First-principles data

PET-OMAD-S (machine-learned potential) gives layered perovskite Ca₃Ti₂O₇ (+1.5% (001) biaxial strain, out-of-plane dimension fixed) a strain energy per atom of 5.675 meV per atom and a ⟨σ_∥⟩ (tension positive) of 4.947 GPa.

Experiment gives NO2 (solid, Im-3) a density of 1.979 g/cm³ (78 K). HSE06+D3 gives NO₂ (P-1) an a of 4.054 Å, a b-axis length of 4.033 Å, a c lattice constant of 5.216 Å, a ρ_calc of 1.886 g/cc, a nearest-neighbor distance averaged over all atoms of 1.189 Å and a shortest O–neighbor distance in the first coordination shell of 1.188 Å.

vdW-DF3-opt2 predicts that Hf₂C (P-3m1) has a N(E) within ~0.2 eV of E_F of 0.673 states/eV per atom and a mean magnitude of the group velocity on the Fermi surface of 3.311 10⁵ m/s.

GW (G₀W₀@r2SCAN) predicts that Cl (Cmce) has a theoretical bandgap energy of 4.8 eV.

MACE-MPA-0 (machine-learned potential) gives Mg5Pd4Ni (P4/mmm) (remark: doubtful: it relaxed to a cell whose proportions differ from the given one's by over 8%) a min. optical phonon freq. at Γ (imag. as negative) of 58.61 cm-1.

HSE06+D3(BJ) gives TaW₃Se₈ (P-6m2) a theoretical bandgap energy of 0.0 eV.

DFT (r2SCAN) gives K₄SnPb₃Br₁₂ (I4/m) an effective mass of electrons of 0.23 m_0.

MACE-MPA-0 (machine-learned potential) gives La2Cu2O5 (Pbam) (+2.4% biaxial strain in the (001) plane) a strain energy per atom of 8.286 meV per atom and a ⟨σ_∥⟩ (tension positive) of 4.162 GPa.

DFT (PBEsol) gives RbKH2S2O6 (P1) (remark: doubtful) a hole effective mass (harmonic mean over directions) of 4.409 m_0.

DFT (PBEsol) predicts that Y2Ir2Co (Immm) has a largest Y–ligand distance in the first coordination shell of 3.514 Å.

optB88-vdW predicts that W₂Mo₂CrN₅ (P3m1) (at a pressure of 15 GPa) has a N(E) within ~0.4 eV of E_F of 0.613 states/eV per atom.

MS-PBEl gives CsKIn2O2 (Cm) a theoretical bandgap energy of 1.0 eV.

WC gives MgInSnPb (P4mm) a N(E) within ~0.2 eV of E_F of 0.421 states/eV per atom.

optB88-vdW gives C₁₆H₁₅ (P-1) (at a pressure of 1.5 GPa) a theoretical direct band gap of 1.253 eV.

hybrid DFT (HSE06) gives Ba2YbTaO6 (Fm-3m) (remark: 4f levels left out) a theoretical bandgap energy of 5.0 eV.

TASK gives ordered In₀.₂₅Al₀.₇₅Te (P6₃mc) a theoretical bandgap energy of 1.7 eV.

optB88-vdW gives Pt₂In (P6₃/mmc) (remark: doubtful: it includes the strain energy of another functional's geometry) a ΔH_f of -0.3 eV atom⁻¹.

PBEsol0 gives AgBr₃ (R-3m) a theoretical direct band gap of 1.982 eV.

DFT (PBEsol) predicts that InB2P2Sb (P3m1) has an elastic tensor component C33 of 230.4 GPa, an elastic tensor component C44 of 47.02 GPa, a ν (Hill average) of 0.280, a Vickers hardness H_V from an empirical formula of 7.037 GPa, a longitudinal acoustic velocity (polycrystalline average) of 5.548 km s⁻¹ and a S-wave velocity of the polycrystalline material of 3.067 km s⁻¹.

MACE-MPA-0 (machine-learned potential) predicts that NbIr₂ (C2/m) has a Hill shear modulus of 107.2 GPa, a Young's modulus (Voigt–Reuss–Hill average) of 285.6 GPa, a ν (Hill average) of 0.333, a longitudinal acoustic velocity (polycrystalline average) of 5.006 km s⁻¹, a S-wave velocity of the polycrystalline material of 2.507 km s⁻¹ and an elastic Debye temperature θ_D of 335.8 K.

HSE06+D3 predicts that C₁₈H₄F₄N₄S₄ (P-1) has a largest H–ligand distance in the first coordination shell of 1.083 Å.

DFT (r2SCAN) predicts that RuCo₅Cu₂ (P-6m2) (+3.38% [11-20]/[0001] shear strain) has a N(E) within ~0.2 eV of E_F of 0.849 states/eV per atom, a spin polarization near the Fermi level of -52.12 % and a maximum site-projected spin moment of 1.854 μ_B.

PBEsol0 predicts that LiCu₇O₄ (C2/m) has a theoretical bandgap energy of 3.1 eV.

Measurements on MoSe2 (2H, P63/mmc) at ambient pressure find a refractive index of 4.8 (at 630 nm, Kramers-Kronig reflectivity). HSE06+D3 predicts that MoSe₂ (P-6m2) (at a pressure of 1 GPa) has a threshold energy for strong absorption (10 per micrometer) of 2.148 eV, a reflectivity R(λ = 589 nm) of 37.88 %, an optical constant n at 589 nm of 4.176, a k at 589 nm of 0.318, an optical constant n at 193 nm of 2.195 and a k at 193 nm of 2.316.

DFT (PBEsol) predicts that Ti₄CoCu₃ (Pmm2) has a N(E) within ~0.2 eV of E_F of 1.075 states/eV per atom, a spin polarization near the Fermi level of 5.88 % and a maximum site-projected spin moment of 0.153 μ_B.

DFT (r2SCAN) gives ordered CaZn₂Al₀.₅Ga₁.₅ (C222) (remark: without LO-TO splitting) a maximum zone-center phonon frequency (no LO-TO splitting) of 260 cm-1.

hybrid DFT (HSE06) gives MgLa₂SnO₆ (R-3) a ΔH_f of -2.9 eV atom⁻¹.

DFT (PBEsol) predicts that NbCu7 (Fm-3m) has a ΔH_f of 0.2 eV atom⁻¹.

Measurements on C3H12BN (R3m) find a volume of 8.25 Å³/atom (150 K, diffraction). HSE06+D3(BJ) predicts that C₃H₁₂BN (R3m) has a volume of 8 A^3/atom.

DFT (r2SCAN) gives monoclinic Ga2S3 (Cc) (+2.25% shear strain between [001] and [010]) a strain energy per atom of 0.986 meV per atom and a shear stress of 0.639 GPa.

rev-vdW-DF2 gives C4H9N (P21/c) (+6.75% shear strain between [100] and [010]) (remark: doubtful: the cell may not be fully relaxed) a hole effective mass (harmonic mean over directions) of 3.286 m_0.

DFT (PBEsol) gives MnPt₉Au₂ (P4/mmm) a N(E) within ~0.4 eV of E_F of 0.979 states/eV per atom, a spin polarization near the Fermi level of 8.23 %, a maximum site-projected spin moment of 3.662 μ_B, an E_MAE (easy axis > 0) of -0.075 meV per atom, a K_MCA (> 0 for an easy axis) of -0.797 MJ/m³ and an orbital magnetic moment μ_L of the most magnetic species of 0.032 μ_B.